Simulation summary

ScBiO4 in P2/c
functional: MACE-MPA-0 (machine-learned potential)
volume per atom: 13.3 A^3/atom

RbCdIrBr4Cl2 in C2, No. 5, (100)-plane biaxial strain: +3.6%
functional: DFT (PBEsol)
volume per atom: 33.0 A^3/atom

V2IrC in R3m
functional: PET-OMat-S (machine-learned potential)
volume per atom: 11.6 A^3/atom

TiGeO4 in Cmmm, +1.5% uniaxial strain along [001]
functional: DFT (PBEsol)
volume per atom: 10.0 A^3/atom

K2HOCl in P21/m, No. 11, under uniaxial strain of +2% in the [001] direction
functional: PBEsol+D3
volume per atom: 20.0 A^3/atom

BaMgGa3 in I-4m2
functional: DFT (PBEsol)
volume per atom: 23.0 A^3/atom

CdAlInSeTe3 in P1
functional: DFT-LDA
volume per atom: 30.4 A^3/atom

KZn2InSe4 in I222
functional: DFT (PBEsol)
volume per atom: 27.1 A^3/atom

Ba3Ti2O7 (barium titanium oxide) in Fmm2, No. 42, under uniaxial strain of -1.5% in the [010] direction
functional: SevenNet-0 (machine-learned potential)
volume per atom: 15.0 A^3/atom

NaIrSe2 (sodium iridium selenide) in R-3m, No. 166
functional: HISS+SOC
volume per atom: 20.4 A^3/atom

Rb4H3I in Pm-3m, No. 221
functional: DFT-LDA
volume per atom: 34.2 A^3/atom

Hf2GaN (hafnium gallium nitride) in P63/mmc, No. 194
functional: HSE06 hybrid DFT
volume per atom: 15.4 A^3/atom

In2Al4P3Sb3 in P3m1, No. 156
functional: r2SCAN meta-GGA
volume per atom: 26.6 A^3/atom

As4SiS8 in F-43m, No. 216, 2 GPa
functional: PET-MAD-S 1.6 (machine-learned potential)
volume per atom: 21.4 A^3/atom

PdGe in P213, at 10 GPa
functional: optB88-vdW
volume per atom: 15.6 A^3/atom
measured: PdGe (Pnma) at ambient pressure: volume = 15.75 Å³/atom (diffraction)

Rb2NaBeF6 in Fm-3m
functional: DFT (PBEsol)
volume per atom: 13.6 A^3/atom

HfTi5C3N3 in P4mm, No. 99
functional: DFT (PBEsol)
volume per atom: 10.0 A^3/atom

titanium monoselenide in P-6m2, No. 187
functional: GFN1-xTB (tight binding)
volume per atom: 18.1 A^3/atom
measured: TiSe (P63/mmc): volume = 17.06 Å³/atom (diffraction)

10H-silicon carbide in P3m1, No. 156, under uniaxial strain of +0.5% in the [0001] direction
functional: DFT-LDA
volume per atom: 10.3 A^3/atom
measured: unstrained SiC (P3m1): volume = 10.34 Å³/atom (diffraction)

α-PbO2-type tin dioxide, (001)-plane biaxial strain: +2.4%
functional: DFT (PBEsol)
volume per atom: 12.3 A^3/atom
measured: unstrained SnO2 (P42/mnm): volume = 11.92 Å³/atom (diffraction)

AcLu3O4Se2 in Cm, No. 8
functional: DFT (PBEsol)
volume per atom: 17.5 A^3/atom

cinnabar-type mercuric oxide, (11-20)-plane biaxial strain: +3%
functional: r2SCAN+D3(BJ)
volume per atom: 16.8 A^3/atom
measured: unstrained HgO (Imm2): volume = 16.13 Å³/atom (diffraction)

Mg2SnSiO6 in C2/m, No. 12
functional: rigid-ion Morse (force field)
volume per atom: 9.9 A^3/atom

gallium(II) sulfide in Pnnm, No. 58, under uniaxial strain of -1% in the [100] direction
functional: SevenNet-l3i5 (machine-learned potential)
volume per atom: 23.6 A^3/atom
measured: unstrained GaS (P63/mmc): volume = 21.57 Å³/atom (diffraction)